DFT results

At the rev-vdW-DF2 level, NbVI6 [P-31m, no. 162] (+0.75% uniaxial strain along [11-20]) shows an atomic volume of 34.8 Å³ per atom.

At the PET-OMat-S+D3(BJ) (machine-learned potential) level, C2N2 [Pbca] (at 0.5 GPa) shows an atomic volume of 16.5 Å³ per atom.

At the GGA-PBEsol level, Ta8In [I4/mmm, no. 139] shows an atomic volume of 18.1 Å³ per atom.

According to GGA-PBEsol, Ni2Ag2In5Bi [P3m1, no. 156] has an atomic volume of 20.6 Å³ per atom.

At the r2SCAN+SOC level, SnPb2TeO4Br2 [Amm2, no. 38] (+1.2% biaxial strain in the (100) plane) shows an atomic volume of 20.7 Å³ per atom.

According to SCAN, Sc3SnO [Pm-3m, no. 221] has an atomic volume of 17.5 Å³ per atom.

According to PET-OMAD-S (machine-learned potential), lanthanum zirconium oxide (La2Zr2O7) [Fd-3m, no. 227] (at 6 GPa) has an atomic volume of 13.9 Å³ per atom. When La2Zr2O7 (Fd-3m) at ambient pressure is measured, the volume is 14.26 Å³/atom (diffraction).

According to PET-OMat-S (machine-learned potential), Pt3SiGe4 [Pm] has an atomic volume of 18.3 Å³ per atom.

At the r²SCAN level, In3GaAl3P7 [R3m, no. 160] (+2% biaxial strain in the (0001) plane) shows an atomic volume of 23.3 Å³ per atom.

At the DFT-LDA level, C20Cl14N4 [P-1, no. 2] (at 3 GPa) shows an atomic volume of 13.8 Å³ per atom.

At the CHGNet 0.3.0+D3(BJ) (machine-learned potential) level, ScGaNb2O8 [P-1, no. 2] (+3% biaxial strain in the (010) plane) shows an atomic volume of 11.7 Å³ per atom.

According to GGA-PBEsol, zirconium oxide (ZrO2) [Pnma, no. 62] has an atomic volume of 21.0 Å³ per atom. In the lab, ZrO2 (P21/c) shows a volume of 11.70 Å³/atom (diffraction).

According to GGA-PBEsol, Sc2Ge2Te7 [C2/m, no. 12] has an atomic volume of 33.2 Å³ per atom.

According to vdW-DF-C09, Pb5SnZnSe7 [R3m, no. 160] (at 1.5 GPa) has an atomic volume of 26.5 Å³ per atom.

At the OFR2 level, silver aluminum diselenide (AgAlSe2) [P4_2/m, no. 84] shows an atomic volume of 28.4 Å³ per atom. In the lab, AgAlSe2 (I-42d) shows a volume of 23.83 Å³/atom (diffraction).

According to HSE, Sr2AsI [R-3m, no. 166] has an atomic volume of 36.3 Å³ per atom.